Calculated properties

compound & symmetry & experimental value & functional & result \\
\hline
Mn2Ga5 & P4/mbm & ordered moment = 1.777 μB (for Mn, neutron diffraction) & DFT (PBEsol) & N(E) within ~0.4 eV of EF 0.452 states/eV per atom; spin polarization around the Fermi energy -20.85 %; largest local magnetic moment (spin contribution) 2.153 Bohr magnetons \\
hcp Ta & P63/mmc & Ta (P-421m): volume = 18.41 Å³/atom (diffraction) & DFT (PBEsol) & volume per atom 18 Å³/atom \\
MgSnSe2 & P4/mmm & - & SevenNet-0 (machine-learned potential) & volume per atom 25 Å³/atom \\
ordered Al0.5Ga0.5 & Cmcm & - & DFT (PBEsol) & calculated band gap Eg 0.0 eV \\